We ran r2SCAN+rVV10 on GaAlNP (No. 156) (remark: without LO-TO splitting) and found that its top zone-centre optical mode is 678 cm⁻¹. When tungsten sulfoselenide (WSeS) (No. 187) is calculated with LDA, the calculated Eg^dir is 1.525 eV. In the lab, WSeS (alloy, P63/mmc) shows an optical gap of 1.77 eV (1 layer, micro-photoluminescence peak). We ran GW (G0W0@LDA) on aluminum nitride (AlN) and found that its calculated bandgap energy is 5.85 eV. In experiments on it, the band gap is 6.2 eV (2H, direct). We ran PW91 on Zr₂In₃Al₃ (No. 115) and found that its electronic density of states near the Fermi level (within about 0.2 eV) is 0.522 states/eV per atom. We ran r2SCAN on SrPbSn₂O₆ (No. 121) and found that its heat of formation is -2.06 eV per atom. When Ga₃AlPSb₃ (No. 8) is calculated with PET-OMat-S (machine-learned potential), the volume is 27.5 Å³/atom. When NbMoS₃Se (No. 156) is calculated with rev-vdW-DF2, the electronic density of states near the Fermi level (within about 0.2 eV) is 0.457 states/eV per atom. When SnSiC₂ (No. 156) (+2.4% biaxial strain in the (0001) plane, other dimensions held) is calculated with PBEsol, the mh* (harmonic average over directions) is 0.404 m₀. When Pd₂GeSi (No. 11) (+2.4% biaxial strain in the (001) plane) is calculated with optB88-vdW, the electronic density of states near the Fermi level (within about 0.2 eV) is 0.242 states/eV per atom. We ran PBE on Sr2ZnS3 (Pnma) (-2.4% biaxial strain in the (001) plane) and found that its mh* (harmonic average over directions) is 0.635 m₀, its energy difference ΔE with respect to the unstrained lattice is 8.682 meV per atom and its ⟨σ∥⟩ (tension positive) is -2.380 GPa. We ran PBE on TiNiGe2Si2 (C2) (remark: doubtful: it includes the strain energy of another functional's geometry) and found that its heat of formation is -0.09 eV per atom. We ran LDA on cristobalite-type germanium oxide (No. 92) (-0.8% biaxial strain in the (001) plane) and found that its energy difference ΔE with respect to the unstrained lattice is 0.172 meV per atom and its ⟨σ∥⟩ (tension positive) is -0.257 GPa. We ran PBEsol on AlIn₃O₆ (No. 6) and found that its mean radius of the first coordination shell around the indium site is 2.185 Å. When copper antimony ditelluride (CuSbTe₂) (No. 166) is calculated with SevenNet-0 (machine-learned potential), the volume is 26.0 Å³/atom. We ran BLYP on Zr2GeSiS2 (P-4m2) and found that its heat of formation is -1.05 eV per atom. We ran optB88-vdW on Cu₆AlGe (No. 25) and found that its heat of formation is -0.08 eV per atom.